## orthorhombic Br4ClIZr2 (space group Amm2)
HSE06+D3(BJ) results
remark: doubtful: it includes the strain energy of another functional's geometry
E_form: -1.72 eV/atom

## TaW2S4Se2 (space group Cm), sheet, 1 layer
DFT (LDA) results
remark: doubtful: it includes the strain energy of another functional's geometry
E_form: -0.91 eV/atom

## tetragonal CuInSn (space group P42/mmc)
MACE-MPA-0 (machine-learned potential) results
E_form: 0.00 eV/atom

## triclinic CaO5Si2 (space group P-1)
r²SCAN+rVV10 results
E_form: -3.18 eV/atom
measured: formation enthalpy -2483 kJ/mol (by high-temperature oxide melt calorimetry)

## rutile ruthenium dioxide
DFT (r2SCAN) results
E_form: -1.18 eV/atom
measured: formation enthalpy -72.8 kcal/mol (298 K)

## monoclinic Bi6SSb4Se (space group C2/m)
DFT (r2SCAN) results
E_form: -0.01 eV/atom

## Si3GeS4 (space group Cm)
DFT (LDA) results
remark: doubtful: it includes the strain energy of another functional's geometry
E_form: -0.44 eV/atom

## orthorhombic Cu2Ti (space group Cmcm)
hybrid DFT (HSE06) results
remark: doubtful: it includes the strain energy of another functional's geometry
E_form: -0.05 eV/atom